HSE gives Cu substituting for Ag in AgGa2Al5 (space group C2/m) (1 in 4) a DOS near E_F (about ±0.4 eV) of 0.299 states/eV per atom.
MS0 predicts that molybdenum substituting for vanadium in Sr3MgV2O9 (space group P-3m1, trigonal) (1/6 substitution) (remark: doubtful: it includes the strain energy of another functional's geometry) has a substitution energy of 1.51 eV.
MS1 predicts that antimony substituting for gallium in Ti2GaN MAX phase (1/8 substitution) has a DOS near E_F (about ±0.4 eV) of 0.429 states/eV per atom.
DFT-LDA predicts that an YRuCo2Ga4(10-10) slab (space group R-3m, rhombohedral) (3.5 Å thick) has an E_vac − E_F of 4.09 eV.
GGA-PBEsol gives TaWGe2Si2 (space group P4/mmm, tetragonal) an atomic volume of 14.6 Å³ per atom.
PET-OMat-S (machine-learned potential) gives Si substituting for Ge (site 2 of 3) in Sn2Ge3 (space group C2/m) (1 in 18) a substitution energy of 0.24 eV.
BEEF-vdW gives Ba3Lu4O9 (space group R32, rhombohedral) an effective mass of electrons of 0.52 mₑ.
PET-OMAD-S (machine-learned potential) predicts that Mg2Hf2Pt4SbAs3 (space group C2, monoclinic) has a Hill shear modulus of 37.12 GPa, a polycrystalline Young's modulus (Hill) of 100.7 GPa, an ω_max(Γ) of the simulation cell of 273.1 cm^-1, an enthalpy of mixing ΔH_mix from the I-42d end members MgHfPt2Sb2 and MgHfPt2As2 of 9.168 meV per atom, a Poisson's ratio (Hill) of 0.356 and a longitudinal wave speed c_L in a polycrystal of 3.908 km s⁻¹.
GGA-PBEsol gives a neutral interstitial argon atom in KNaIn2I4 (space group P2/m, monoclinic) (pure-element reservoirs, 32-atom supercell) a formation energy E_f of 0.73 eV.
r²SCAN predicts that Cd6Zn2S2AsSe5 (space group P3m1) (far pair) (remark: doubtful: the moment doesn't fit the electron count, so bands are partly filled on this k-mesh) has a calculated largest energy gap near the Fermi level of 0.563 eV and a calculated energy of the lowest unoccupied state relative to the highest occupied state of 0.000 eV.
PET-OMat-S (machine-learned potential) predicts that La3RhAl3Ge2 (space group P-62m, hexagonal) has a Hill shear modulus of 35.60 GPa, a polycrystalline Young's modulus (Hill) of 91.85 GPa, a c11 of 91.91 GPa, a c12 of 52.07 GPa, a c13 of 61.40 GPa and a c33 of 141.2 GPa.
WC predicts that Pd2NiF8 (space group C2/m, monoclinic) (remark: not the ground state; doubtful) has a magnetic moment of 0.20 Bohr magnetons per atom.
As measured, Rb2AgVSe4 (Fddd) has a = 5.995, b = 13.7, c = 23.927 Å (on the paper's own axes). r²SCAN predicts that Rb2AgVSe4 (space group Fddd, orthorhombic) has a cell parameter a of 6.010 Å, a b of 13.90 Å, a unit cell dimension c of 24.11 Å, a volumetric mass density of 4.258 g/cc, a mean nearest-neighbour (NN) spacing of 2.636 Å and a minimum distance between any two atoms of 2.305 Å.
PBEsol+U predicts that U3ReO12 (space group Im-3m, cubic) (remark: doubtful: it includes the strain energy of another functional's geometry) has an enthalpy of mixing ΔH_mix from the Pm-3m end members UO3 and ReO3 of 89.77 meV per atom.
r²SCAN+rVV10 predicts that a sheet of MgNi3F8 (space group R-3m) (1 layer) has a cleaving energy of 0.31 J/m^2.
GGA-PBEsol gives SrCa2O3 (space group P-3m1, trigonal) a formation energy from the elements of -2.97 eV per atom.
GGA-PBEsol predicts that the (010) surface of Ge6SiC (space group Cm) (3.8 Å film) has a conduction band minimum below the vacuum level of 4.31 eV.
HSE06+D3(BJ) gives a two-dimensional (2D) nanosheet of vanadium(IV) oxybromide (VOBr2) (space group Immm, orthorhombic) (layer count 1) a largest atomic spin magnetic moment of 0.904 Bohr magnetons.
PBEsol+DMFT gives phosphorus substituting for tellurium in V3Te2 (space group I4/mmm, tetragonal) (1/10 substitution) a maximum long-time d-shell magnetic moment in the paramagnetic phase of 0.264 Bohr magnetons and a largest instantaneous d-shell magnetic moment of 1.940 Bohr magnetons.
HLE17 predicts that IrCoSi (space group P4/nmm, tetragonal) (remark: doubtful: a missing or small moment may come from starting with too little spin, or none) has a DOS near E_F (about ±0.4 eV) of 1.070 states/eV per atom.
SOGGA predicts that In3Ga2Al3As8 (space group Cm, monoclinic) has a calculated energy of the lowest unoccupied state relative to the highest occupied state of 0.181 eV.
GGA-PBEsol gives the (001) surface of Co8Cu (space group I4/mmm) (3.5 Å film) a magnetic moment of 1.57 Bohr magnetons per atom.
GGA-PBEsol predicts that a M-gadolinium orthotantalate(110) slab (9.6 Å thick) has a surface formation energy of 1.07 J/m^2.
AM05 predicts that a Mg6AuGa(100) slab (space group I4/mmm, tetragonal) (12.3 Å thick) has an E_vac − E_F of 3.43 eV.
HSEsol predicts that Y3RhPd2Sn3 (space group P31m, trigonal) has a DOS near E_F (about ±0.4 eV) of 0.293 states/eV per atom.
HSE predicts that CsKCd2P2 (space group P-3m1, trigonal) has a calculated largest energy gap near the Fermi level of 1.038 eV and a calculated energy of the lowest unoccupied state relative to the highest occupied state of 1.038 eV.
HSE gives SrYLuF8 (space group C2, monoclinic) a photon energy at which the absorption coefficient reaches 10 μm⁻¹ of 10.55 eV, a reflectance (589 nm) of 4.011 %, a refractive index at a wavelength of 589 nm of 1.501, an optical extinction coefficient at a wavelength of 589 nm of 0.000, a refractive index at a wavelength of 193 nm of 1.578 and an optical extinction coefficient at a wavelength of 193 nm of 0.000.
r²SCAN predicts that the (001) surface of PbCdOCl2 (space group P21/c) (8.9 Å film) has a surface formation energy of 0.54 J/m^2.
GGA-PBEsol gives palladium substituting for gold (site 1 of 3) in La2Au4Al3Si (space group P-4m2, tetragonal) (1/16 substitution) a substitution energy of -0.22 eV.
GGA-PBEsol gives Cd substituting for Al (site 2 of 2) in Sc2GaAl2N5 (space group R3m) (1 in 8) (remark: doubtful: the moment doesn't fit the electron count, so bands are partly filled on this k-mesh) a total spin moment per cell of 0.540 Bohr magnetons and a largest atomic spin magnetic moment of 0.057 Bohr magnetons.
PET-OMAD-S (machine-learned potential) predicts that Ba2SnTe3 (space group C2/c, monoclinic) has an atomic volume of 39.0 Å³ per atom.
HSE12s gives a Hf2Ni3CuAl2(11-20) slab (space group P3m1, trigonal) (8.2 Å thick) a DOS near E_F (about ±0.2 eV) of 0.492 states/eV per atom.